DFT results

Zr2PdAl3 (space group P63/mmc, hexagonal) / EAM (force field) (remark: doubtful: it relaxed to a cell whose proportions differ from the given one's by over 8%) / volume: 18 Å³/atom
α-Ga2O3 (space group R-3c), (0001) surface, 9.0 Å film / DFT (PBEsol) / electron affinity: 4.1 eV; vs expt.: Ga2O3 (β): electron affinity 4 eV (bulk)
PtSi, (101) surface slab, thickness t ≈ 8 Å / optB86b-vdW / work function: 4.8 eV
YPo (space group Fm-3m, cubic), Y_{Po}⁰ center, periodic cell with 32 atoms / r2SCAN+SOC / density of states within about 0.4 eV of the Fermi level: 0.714 states/eV per atom
NbNi3 (space group Pmmn) / DFT (r2SCAN) / volume: 12 Å³/atom; vs expt.: volume 12.32 Å³/atom (diffraction)
cubic antiperovskite K3OI, S_{I} center, 1 out of 7 / DFT (PBEsol) / net spin moment of the cell: 1 μB / largest spin moment on one atom: 0.152 μB
TiPtCo2 (space group P21/m) / DFT (r2SCAN) / net magnetic moment: 0.7 μB/atom
FeOBr (space group P2/c, monoclinic), Br_{i}⁰ center, periodic cell with 24 atoms / r2SCAN+rVV10 (remark: doubtful: the moment doesn't fit the electron count, so bands are partly filled on this k-mesh) / net spin moment of the cell: 0.560 μB / largest spin moment on one atom: 3.828 μB
Hf4C3S (space group R-3m, rhombohedral), H_{i}⁰ center, 32-atom supercell, elemental reference states / r2SCAN+D3(BJ) / formation energy: 1.2 eV
half-Heusler LiAlSi, Ge_{Si} center, 1 out of 16 / N12 / theoretical gap between filled and empty levels: 0.000 eV
FePtMn6 (space group P-6m2, hexagonal) / PBEsol+DMFT / largest lasting moment of a d shell in the paramagnet: 0.466 μB / largest instantaneous moment of a d shell: 2.089 μB / mass enhancement of the quasiparticles: 1.535
TiCo6Si6 (space group P6/mmm) / hybrid DFT (HSE06) / theoretical band gap: 0.0 eV
Mn3Co (space group P4/mmm), (110) surface, 5.9 Å film / DFT (PBEsol) (remark: doubtful) / net magnetic moment: 1.1 μB/atom
Pb2CdS3 (001) surface (space group Cmcm, orthorhombic), film thickness 8.7 Å / hybrid DFT (HSE06) / theoretical band gap: 1.8 eV
NaIrS2 (10-10) surface (space group P-3m1, trigonal), film thickness 9.4 Å / vdW-DF3-opt2 / work function: 4.7 eV
Ca2MnSbO6 (space group C2/m, monoclinic) / r2SCAN+rVV10 (remark: not the ground state) / theoretical widest gap near the Fermi level: 0.654 eV / theoretical gap between filled and empty levels: 0.654 eV